First-principles data

We ran DFT-HSE06 on the (11-20) surface plane of Sn2GeSTe2 (P3m1) (8.4 Å thick layer) and found that its computed lowest direct band-gap energy E_dir is 1.150 eV.

We ran HSE06@PBE on GaAl2Sb3 (P3m1) and found that its computed lowest direct band-gap energy E_dir is 0.964 eV.

In experiments on In5P3As2 (alloy, F-43m), the band gap is 0.93 eV (film, 4 K, photoluminescence). We ran TPSS on the (100) surface of In5P3As2 (I-4m2) (4.3 Å film) and found that its computed lowest direct band-gap energy E_dir is 1.682 eV.

Measurements on HfO2 (monoclinic, P21/c) find a smallest direct gap of 5.61 eV (powder, 300 K, diffuse reflectance). We ran HSE06@PBE on HfO2 (P-3m1) and found that its computed lowest direct band-gap energy E_dir is 6.757 eV.

We ran DFT (LDA) on the (001) surface of Sc2AlN3 (I4/mmm) (19.5 Å film) (remark: doubtful: the gap is so narrow that the bands may be crossed or inverted) and found that its computed lowest direct band-gap energy E_dir is 0.020 eV.

When the (10-10) surface of Cd2SSe (P63mc) (3.7 Å film) is calculated with HSE06@PBE, the computed lowest direct band-gap energy E_dir is 2.501 eV.

When the (11-20) surface plane of MgCdSSe (P3m1) (8.4 Å thick layer) is calculated with HSE06@PBE, the computed lowest direct band-gap energy E_dir is 2.942 eV.

As measured, bulk MoTe2 (P63/mmc) has a smallest direct gap of 1.06 eV (spectroscopic ellipsometry). We ran LDA (VWN) on an atomically thin sheet of 3R-MoTe2 (R3m) (layer count 1) and found that its computed lowest direct band-gap energy E_dir is 1.129 eV.

We ran HSE06@PBE on LiInO2 (I41/amd) and found that its computed lowest direct band-gap energy E_dir is 3.781 eV.

We ran DFT-r2SCAN on the (11-20) surface plane of Li2TaNbO6 (R-3) (5.2 Å thick layer) and found that its computed lowest direct band-gap energy E_dir is 3.882 eV.

When an atomically thin sheet of Bi3SbTe6 (Pm) (layer count 1) is calculated with PBEsol+D3(BJ), the computed lowest direct band-gap energy E_dir is 1.114 eV.

We ran DFT-HSE06 on an atomically thin sheet of ZrSn3Se8 (P-3m1) (layer count 1) and found that its computed lowest direct band-gap energy E_dir is 0.953 eV.

We ran DFT-HSE06 on InI (Cmcm) and found that its computed lowest direct band-gap energy E_dir is 1.373 eV.

We ran HSE06@PBE on ordered Sn0.5Si0.5O2 (P21/c) and found that its computed lowest direct band-gap energy E_dir is 3.983 eV.

When bulk C (diamond, Fd-3m) is measured, the smallest direct gap is 7.35 eV. We ran GLLB-SC on the (10-11) surface plane of C (R-3) (H-capped slab of thickness 13.4 Å) and found that its computed lowest direct band-gap energy E_dir is 5.929 eV.

We ran PBE0@PBE on the (010) surface plane of ordered Hf0.5Zr0.5O2 (P21/m) (5.4 Å thick layer) and found that its computed lowest direct band-gap energy E_dir is 6.298 eV.